{"formula": "PdFeSe4", "sg": "P21/c", "xc": "r2SCAN", "mean atomic volume [Å3/atom]": 17.9}
{"formula": "Sn3Ni3Cu4Ag2", "sg": "P3m1", "xc": "PBEsol", "mean atomic volume [Å3/atom]": 14.3}
{"formula": "beta-TaNO", "xc": "r2SCAN", "mean atomic volume [Å3/atom]": 10.7, "experiment": "volume = 10.66 Å³/atom (diffraction)"}
{"formula": "MgCoNi3O8", "sg": "R-3m", "case": "+3% biaxial strain in the (11-20) plane", "xc": "r2SCAN", "mean atomic volume [Å3/atom]": 10.5}
{"formula": "CuPd2Pt", "sg": "P4/mmm", "xc": "PBEsol", "mean atomic volume [Å3/atom]": 13.9}
{"formula": "MoNb7", "sg": "P4/mmm", "case": "biaxially strained by -0.75% in the (110) plane", "xc": "r2SCAN", "mean atomic volume [Å3/atom]": 17.6}
{"formula": "Mo2Ta4ZrHfC6", "sg": "Pm", "case": "biaxially strained by +0.75% in the (010) plane", "xc": "r2SCAN", "mean atomic volume [Å3/atom]": 12.6}
{"formula": "HgCd2S2Te", "sg": "Cm", "case": "at p = 2 GPa", "xc": "PET-OMat-S (machine-learned potential)", "mean atomic volume [Å3/atom]": 28.3}
{"formula": "Sc2Ba2O5", "sg": "Pbam", "xc": "HSE06", "mean atomic volume [Å3/atom]": 15.6}
{"formula": "AlScLu2O6", "sg": "C2/m", "case": "[010] axis strained uniaxially by -1.5%", "xc": "MACE-MPA-0 (machine-learned potential)", "mean atomic volume [Å3/atom]": 11.2}
{"formula": "Cu2MgCl4", "sg": "Ama2", "xc": "PBEsol", "mean atomic volume [Å3/atom]": 21.6}
{"formula": "Nb2Pt3S8", "sg": "P-3m1", "xc": "rVV10", "mean atomic volume [Å3/atom]": 25.6}
{"formula": "Sn4S3Te", "sg": "Amm2", "case": "biaxially strained by +0.8% in the (100) plane", "xc": "optB88-vdW", "mean atomic volume [Å3/atom]": 27.6}
{"formula": "HfFe4Zr", "sg": "F-43m", "case": "+1% uniaxial strain along [001]", "xc": "r2SCAN+rVV10", "mean atomic volume [Å3/atom]": 14.6}
{"formula": "SnSb2Se2Te2", "sg": "I-4m2", "xc": "PBEsol", "mean atomic volume [Å3/atom]": 29.2}
{"formula": "AlNiMoTa", "sg": "F-43m", "xc": "vdW-DF-C09", "mean atomic volume [Å3/atom]": 14.5}